Ti2HfCN2 (I4/mmm) / PBEsol / cell volume per atom 10.3 Å^3/atom
c-Si, at 6 GPa / PBEsol (remark: doubtful) / directionally averaged linear coefficient of thermal expansion (CTE) at 300 K 0.411 ×10⁻⁶ K⁻¹; vs measured: Si (Fd-3m) at ambient pressure: linear thermal expansion coefficient = 2.6 10⁻⁶/K (300 K)
Au (Fm-3m) / PBEsol / λe-ph 0.166 / electron mean free path at 300 K 35.99 nm; vs measured: electron–phonon coupling constant = 0.13 (femtosecond pump-probe reflectivity)
HfNbC2 (P4/mmm), 1 + 1 superlattice / PBEsol (remark: doubtful) / electronic DOS in a window of about ±0.4 eV centered on the Fermi energy 0.292 states/eV per atom
rocksalt CaO, +3% uniaxial strain along [001] / PBEsol / cell volume per atom 13.8 Å^3/atom; vs measured: unstrained CaO (Fm-3m): volume = 13.92 Å³/atom (300 K, diffraction)
Ba2AsCl (R-3m) / WC / computed bandgap 0.96 eV
AlB3As4 (P-43m) / PBEsol / bulk modulus B0 113 GPa
spinel-type Li2MoO4 / RPBE / cell volume per atom 11.6 Å^3/atom; vs measured: Li2MoO4 (R-3): volume = 13.49 Å³/atom (150 K, diffraction)
Ca3MgS4 (Pm-3m) / HSE06@PBE / computed bandgap 3.06 eV
Li (Fm-3m) / PBE / electronic DOS in a window of about ±0.4 eV centered on the Fermi energy 0.475 states/eV per atom
antifluorite Li2Se (Fm-3m), -1% uniaxial strain along [111] / PBEsol / computed bandgap 2.77 eV
Mg3Sb2 (P-3m1) / GW (G0W0 from PBE) / computed bandgap 0.49 eV; vs measured: band gap = 0.82 eV (α, 298 K)